wurtzite GaN with Zn on 16.7% of the cation sites and Ta on 8.33% of the cation sites, stress-free, one quasi-random Ga36Zn8Ta4N48 cell
functional: DFT-r2SCAN
remark: not checked against measurements
a: 3.222 Å
c-axis lattice parameter: 5.216 Å

perovskite-type SrTiO₃, (110) film at +2% biaxial strain, space group Cc, pseudocubic axes a ≤ b
functional: DFT (LDA)
remark: not checked against measurements; its symmetry isn't settled
lattice constant a: 3.867 Å
b: 3.867 Å
c-axis lattice constant: 3.931 Å
V_cell/Z: 58.75 Å³
average inter-octahedral bond angle at the shared anions: 170.1 deg
maximum lattice angle deviation from 90°: 1.9 deg

HfO₂ (polar orthorhombic Pca2₁) doped with Pr on 12.5% of the cation sublattice and charge-balanced by vacancies on 3.12% of O sites, zero stress, one Hf₂₈Pr₄O₆₂ special quasirandom structure (SQS)
functional: DFT-HSE06
remark: not checked against measurements; the polar phase is strongly distorted
a: 5.256 Å
lattice parameter b: 5.108 Å
c-axis lattice parameter: 5.162 Å

Ru₂YSi₂ (I4/mmm)
functional: DFT-PBEsol
lattice constant a: 4.1348 Å
c-axis lattice parameter: 9.5108 Å
experimental value: a = 4.158, c = 9.546 Å (ThCr2Si2-type body-centered tetragonal, quoted experimental structure)

W (Im-3m), under a constant hydrostatic pressure of 8 GPa
functional: RPBE
lattice constant a: 3.168 Å
experimental value: W (bcc, Im-3m) at ambient pressure: a = 3.165 Å (hydrogen annealed at 1400 C)

hexagonal close-packed magnesium
functional: DFT-PBEsol
lattice constant a: 3.175 Å
c-axis lattice parameter: 5.157 Å
experimental value: a = 3.2, c = 5.2 Å (hcp, 298 K)

wurtzite AlN with Mg on 16.7% of the cation sites and Hf on 16.7% of the cation sites, stress-free, one quasi-random Al32Mg8Hf8N48 cell
functional: r2SCAN+rVV10
remark: not checked against measurements
a: 3.236 Å
c-axis lattice parameter: 5.032 Å

wurtzite-structure GaN with 8.33% of its cation sites occupied by Y, (0001) film, +2% biaxial strain, one Ga₄₄Y₄N₄₈ SQS
functional: DFT-r2SCAN
remark: not checked against measurements
a: 3.304 Å
c-axis lattice parameter: 5.156 Å

rutile-structured TiO₂, (111) film of C2/c symmetry, in-plane lattice interpolated 50% of the way from unstrained to MoO₂, rutile prototype axes a ≤ b
functional: DFT (LDA)
remark: not checked against measurements
lattice constant a: 4.621 Å
b: 4.621 Å
c-axis lattice constant: 2.903 Å
V_cell/Z: 30.99 Å³
maximum lattice angle deviation from 90°: 1.5 deg

perovskite-type SrTiO₃ in which lanthanum replaces 3 of the strontium atoms and aluminum replaces 3 of the titanium atoms in 8 formula units, SQS, no configurational averaging, zero stress, space group: P1, pseudocubic axes: a ≤ b ≤ c
functional: DFT (LDA)
remark: not checked against measurements
lattice constant a: 3.798 Å
b: 3.799 Å
c-axis lattice constant: 3.844 Å
V_cell/Z: 55.46 Å³
average inter-octahedral bond angle at the shared anions: 169.9 deg

wurtzite-structure Zn₀.₆₇Mg₀.₃₃O with 4.17% of its cation sites occupied by Ca, zero stress, one Zn₃₀Mg₁₆Ca₂O₄₈ special quasirandom structure (SQS)
functional: DFT-HSE06
remark: not checked against measurements
a: 3.278 Å
c-axis lattice parameter: 5.190 Å

cubic rocksalt (B1) Ga₀.₇₅Sc₀.₂₅N with 4.17% gadolinium substitution on the cation sublattice, zero stress, one Ga₃₄Sc₁₂Gd₂N₄₈ special quasirandom structure (SQS)
functional: r2SCAN+rVV10
remark: not checked against measurements
a: 4.331 Å

erbium-doped AlN, hexagonal BN-like polymorph with planarity enforced, 16.7% cation-site doping, zero stress, one Al₄₀Er₈N₄₈ special quasirandom structure (SQS)
functional: DFT-r2SCAN
remark: not checked against measurements
a: 3.396 Å
c-axis lattice parameter: 4.369 Å

MnP-type iridium monosilicide
functional: DFT-r2SCAN
remark: the lattice has imaginary phonons at 295 K in one or more functionals
lattice constant a: 5.5417 Å
b: 3.2534 Å
c-axis lattice parameter: 6.2696 Å
experimental value: a = 5.546 Å (powder, on the paper's own axes)

Hf₀.₅Zr₀.₅O₂ (polar orthorhombic Pca2₁) doped with La on 6.25% of the cation sublattice and charge-balanced by vacancies on 1.56% of O sites, (001) film, 0% biaxial strain, one Hf₁₅Zr₁₅La₂O₆₃ SQS
functional: DFT-PBEsol
remark: not checked against measurements
a: 5.271 Å
lattice parameter b: 5.060 Å
c-axis lattice parameter: 5.102 Å

Mo2CoB2 (Immm)
functional: DFT-PBEsol
lattice constant a: 3.1454 Å
b: 4.5181 Å
c-axis lattice parameter: 7.0483 Å
experimental value: a = 3.166, b = 4.568, c = 7.091 Å (powder XRD, on the paper's own axes)